Calculated properties

With revTPSS, we obtain for an isolated sheet of GaTe (in the GaSe lattice) an ionization energy of 4.3 eV.

Calculations on CCu<sub>6</sub>Se [P-6m2, #187] (at a pressure of 12 GPa) with PBEsol yield a volume of 11 Å³/atom.

With EAM (force field), we obtain for C15 Ni<sub>2</sub>Zr (at a pressure of 1.5 GPa) a volume of 13 Å³/atom. When Ni2Zr (Fd-3m) at ambient pressure is measured, the volume is 13.78 Å³/atom (diffraction).

Calculations on MoSSe [P-6m2, #187] with PBE+D3(BJ) yield a computed band gap of 0.4 eV. In the lab, MoSSe (P3m1) shows an optical gap of 1.68 eV (film, 1 layer, photoluminescence).

With RPBE, we obtain for Fe<sub>2</sub>NiRu [P4/mmm, #123] (+3% [001] uniaxial strain, lateral dimensions fixed) a density of states within about 0.2 eV of the Fermi level of 1.548 states/eV per atom, a mean Fermi velocity of 1.922 10⁵ m/s, a spin polarisation near the Fermi level of -16.19 % and a largest spin moment on one atom of 2.507 μB.

Calculations on BaClGe<sub>2</sub>Hf [Cc, #9] (-1.2% strain applied along the [100] axis) with PET-MAD-S 1.6 (machine-learned potential) yield a volume of 25 Å³/atom.

With PBE, we obtain for Fe<sub>8</sub>Lu<sub>6</sub>Mn<sub>15</sub> [Fm-3m, #225] a largest spin moment on one atom of 2.240 μB.

With PBE0@PBE, we obtain for As<sub>2</sub>Ca<sub>2</sub>OSr<sub>2</sub> [Cmm2, #35] (-1% (100) biaxial strain) a computed band gap of 2.6 eV.

With PBE+D3(BJ), we obtain for Br<sub>2</sub>Cl<sub>2</sub>Ta [Cm, #8] (at a pressure of 3 GPa) a computed smallest direct gap of 0.953 eV.

Calculations on Al<sub>8</sub>Au<sub>3</sub>Ti [C222, #21] with EAM (force field) yield a lowest optical phonon at the zone centre (negative if imaginary) of -36.32 cm⁻¹.

With PET-OMat-S (machine-learned potential), we obtain for MgMnTe2 [R3m] (remark: not the ground state) an elastic constant C44 of 9.95 GPa, a Poisson's ratio (Hill average) of 0.358, a longitudinal speed of sound in a polycrystal of 3.551 km/s, a transverse speed of sound in a polycrystal of 1.671 km/s and an elastic Debye temperature of 174.0 K.

With PBEsol, we obtain for rhombohedral Sb [R-3m, #166] (+0.75% (11-20) biaxial strain) a strain normal to the (11-20) plane of -0.468 %.